vdW-DF3-opt2 gives a (11-20)-oriented surface of VTi2C [P6_3/mmc, No. 194] (film thickness 7.3 Å) (remark: doubtful: it includes the strain energy of another functional's geometry) a specific surface energy of 2.31 J m⁻².

DFT-r2SCAN gives GaMg2AuCa [Fmm2, No. 42] a DOS within ~0.4 eV of EF of 0.522 states/eV per atom.

DFT-PBEsol predicts that a (110)-oriented surface of Ga2SiS [I-42d, No. 122] (film thickness 7.8 Å) has an ionization potential (IP) of 5.11 eV.

rev-vdW-DF2 predicts that a neutral Y monovacancy (next to 7 Au, 1 Sn and 6 Y) in SnAu5Y6 [Cmmm, No. 65] (calculated in a cell of 36 atoms) has a DOS within ~0.4 eV of EF of 0.632 states/eV per atom.

DFT-HSE06 gives a (11-20)-oriented surface of Al5NiPt3 [P3m1, No. 156] (film thickness 8.3 Å) a DOS within ~0.2 eV of EF of 0.419 states/eV per atom.

r²SCAN+rVV10 gives Si incorporated on the Bi sublattice in Ti2BiNaO6 [P4mm, No. 99] (1 of 4 replaced) (remark: doubtful: it relaxed to a cell whose proportions differ from the given one's by over 8%) a calculated largest spacing between adjacent energy levels near the Fermi level of 2.915 eV and a calculated gap between the highest occupied and lowest unoccupied levels of 0.000 eV. As measured, undoped Bi0.5Na0.5TiO3 (rhombohedral perovskite, R3c) has a band gap of 3.3 eV.

v2-sregTM predicts that the (10-10) surface of MgNi2In [P63/mmc] (11.1 Å film) has a DOS within ~0.2 eV of EF of 0.714 states/eV per atom.

DFT-r2SCAN predicts that neutral antisite As on the Si sublattice (site 2 of 3) in a sheet of SiAs (calculated in a cell of 36 atoms) has a work function Φ of 4.07 eV.

DFT (LDA) gives Br incorporated on the B sublattice (6-fold site) in Ru2B3 [P6_3/mmc, No. 194] (1 of 24 replaced) (remark: doubtful: it includes the strain energy of another functional's geometry) a substitution energy of 6.69 eV.

DFT-HSE06 gives the (11-20) surface of Ga3Al2P2Sb3 [R3m] (4.1 Å film) a calculated band gap of 2.20 eV.

WC gives a (110)-oriented surface of ZnAg2La3 [P4/mmm, No. 123] (film thickness 10.6 Å) (remark: doubtful: it includes the strain energy of another functional's geometry) a specific surface energy of 1.04 J m⁻².

DFT-HSE06 predicts that Ga2ScN3 [Cmc2_1, No. 36] has a calculated largest spacing between adjacent energy levels near the Fermi level of 3.643 eV and a calculated gap between the highest occupied and lowest unoccupied levels of 3.643 eV.